Formula	Space group	Functional	Result	measured
Ag5SbS4Cl2	Amm2	HSE06	calculated bandgap energy 1.81 eV	-
MgCrPuO6	P2_1/c	r2SCAN	V/N 11.9 Å3/atom	-
Ni4AuAl5	P4/mmm	r2SCAN	calculated E_g (with SOC) 0.00 eV	-
La2MgZn2	P4/mbm	r2SCAN	mean net atomic charge of La from Bader analysis 1.16 e; mean net atomic charge of Mg from Bader analysis 0.64 e; mean net atomic charge of Zn from Bader analysis -1.48 e	-
C7H7Cl2NO2S	P-1	r2SCAN+rVV10 shifted to the HSE06 gap	zero-frequency electronic refractive index 1.76; optical permittivity ε_opt 3.11; refractive index at a wavelength of 589 nm 1.80; long-wavelength birefringence 0.355; optical anisotropy Δn (589 nm) 0.396; Abbe number (ν_d) 27	-
Cu3SnF8	C222	r2SCAN+U	EFG V_zz (Sn) -3.92 ×10²¹ V/m²; EFG asymmetry parameter η at the Sn site 0.76	-
La4Rh4O11	Pm	r2SCAN	5d orbital population per La atom (occupied states) 1.2; VBM-referenced center of mass of the occupied La 5d partial DOS -4.17 eV; 4f orbital population per La atom (occupied states) 0.2; VBM-referenced center of mass of the occupied La 4f partial DOS -2.94 eV; 4d orbital population per Rh atom (occupied states) 7.4; VBM-referenced center of mass of the occupied Rh 4d partial DOS -2.58 eV	-
C12H22BN	P21	r2SCAN+rVV10	absolute value of the nuclear quadrupole coupling constant of nitrogen 2.46 MHz; highest nuclear quadrupole resonance frequency of nitrogen 1.88 MHz	-
CaNiGe3	Cmmm	r2SCAN	absolute value of the nuclear quadrupole coupling constant of nickel 17.8 MHz; highest nuclear quadrupole resonance frequency of nickel 9.08 MHz	-
EuRu2P2	I4/mmm	r2SCAN	real part of the relative permittivity at 633 nm 4.0; ε_2 at 633 nm 14	-
Ag2TeS	C2	r2SCAN	plasma energy ħω_p 4.15 eV; RMS Fermi velocity 6.82 ×10⁵ m/s; ρ_0 × λ 20.1 ×10⁻¹⁶ Ω m²; lowest free-carrier plasma energy 2.57 eV; maximum plasma frequency 6.08 eV; ρλ product along the best axis 9.73 ×10⁻¹⁶ Ω m²	-
Mn7W(PO4)12	P1	HSE06	largest magnitude of the magnetisation integrated over one Mn-centred atomic sphere 2.60 μB; largest magnitude of the magnetisation integrated over one O-centred atomic sphere 0.23 μB	-
cubic perovskite SrFeO3	-	r2SCAN+U	real part of the relative permittivity at 633 nm 4.1; ε_2 at 633 nm 4.2	-
WFeRu2	P4/mmm	HSE06	calculated bandgap energy 0.00 eV	-
AgRhF6	P-1	r2SCAN	4d orbital population per Ag atom (occupied states) 9.4; VBM-referenced center of mass of the occupied Ag 4d partial DOS -2.33 eV; 4d orbital population per Rh atom (occupied states) 6.6; VBM-referenced center of mass of the occupied Rh 4d partial DOS -3.71 eV; 2p orbital population per F atom (occupied states) 5.5; VBM-referenced center of mass of the occupied F 2p partial DOS -3.97 eV	-
ordered K2.5Li0.5As	P6_3/mmc	r2SCAN+rVV10	hole eff. mass (ab plane) 2.9 m0; m*_h,∥c 21 m0	-
Zr4C2As	Cmcm	r2SCAN	elastic constant C11 329 GPa; elastic constant C12 101 GPa; elastic constant C13 96.9 GPa; elastic constant C22 265 GPa; elastic constant C23 134 GPa; elastic constant C33 279 GPa	-
Y2MgGe2	P4/mbm	r2SCAN	shear modulus 61.3 GPa; E 146 GPa; Poisson's ratio σ 0.19; calculated density 5.16 g/cc; bulk modulus (K) 77.8 GPa; Ranganathan–Ostoja-Starzewski anisotropy index 0.36	-
K2CaThS4	P2/m	r2SCAN+SOC	spin-splitting energy ΔE (VB) 0.00 meV; valence-band spin-splitting constant 0.00 eV Å; spin splitting of the conduction band 0.00 meV; conduction-band spin-splitting coefficient α 0.00 eV Å	-
Cs4CaSn3Se9	R3	r2SCAN+rVV10	EFG V_zz (Ca) -0.39 ×10²¹ V/m²; EFG asymmetry parameter η at the Ca site 0.00; absolute value of the nuclear quadrupole coupling constant of calcium 0.387 MHz; highest nuclear quadrupole resonance frequency of calcium 0.083 MHz; EFG V_zz (Sn) 9.86 ×10²¹ V/m²; EFG asymmetry parameter η at the Sn site 0.90	-
Sr3Pd4Zn2	C2/m	r2SCAN	unscreened intraband plasma energy 4.26 eV; smallest principal value of unscreened ħω_p 3.35 eV; lowest plasmon energy 7.02 eV; plasmonic figure of merit −ε′/ε″ at 633 nm 0.46; total solar absorptance of an opaque surface 40 %; light transmittance τ_v of a 10 nm layer 45 %	-
NbP4O12	C2/c	r2SCAN	mean net atomic charge of Nb from Bader analysis 2.69 e; mean net atomic charge of P from Bader analysis 3.89 e; mean net atomic charge of O from Bader analysis -1.52 e	-
RbNp(AsO4)2	R-3	r2SCAN	magnitude of the spin contribution to the neptunium magnetic moment in the presence of SOC 1.60 μB; net μ_spin (SOC) 1.76 μB per formula unit	-
TlBiCoCl6	P312	r2SCAN+U+rVV10 shifted to the HSE06 gap	n_o(589 nm) 2.01; RI at 589 nm (along c) 1.97	-
YInO3	R-3c	HSE06	calculated direct band gap 4.37 eV; calculated E_g (with SOC) 4.30 eV	YInO3 (P63cm): band gap = 3.8 eV (powder, diffuse reflectance edge)
Be2InO2(PO4)	C2/c	r2SCAN	shortest P–O bond length 1.51 Å; shortest Be–O bond length 1.57 Å; shortest In–O bond length 2.14 Å	-
BaAgSi2	Cmcm	r2SCAN	elastic constant C11 89.3 GPa; elastic constant C12 40.0 GPa; elastic constant C13 34.0 GPa; elastic constant C22 125 GPa; elastic constant C23 43.2 GPa; elastic constant C33 102 GPa	-
ErPd2Si	Pnma	r2SCAN	volume-normalised absorption cross-section of a small spherical particle in water over 400–700 nm 17 μm²/μm³; volume-normalised absorption cross-section of a small spherical particle in water over 700–1350 nm 5.0 μm²/μm³	-
cubic double perovskite Sr2CrTaO6	-	r2SCAN+U	n-type DOS effective mass 1.7 m0; conduction-band effective DOS at 300 K 5.8e+19 cm⁻³; energy separation to the next conduction band of the same spin 0.44 eV; hole effective mass m_h* 2.5 m0; valence band DOS mass 4.1 m0; valence band effective density of states N_v at 300 K 2.1e+20 cm⁻³	-
Hf2IrGa2	P4/mnc	r2SCAN	V/N 17.1 Å3/atom	-
Rb2NaTiBr6	C2/m	r2SCAN+U+rVV10	electron band mass 4.20 m0	-
Sr3BCNCl2	Pnma	r2SCAN	first-order pressure coefficient of the electronic gap -22.1 meV/GPa; calculated hydrostatic deformation potential of the gap (dE_g/dlnV) 1.08 eV; calculated volume deformation potential of the minimum direct band gap 1.08 eV; bulk modulus (K) 48.7 GPa	-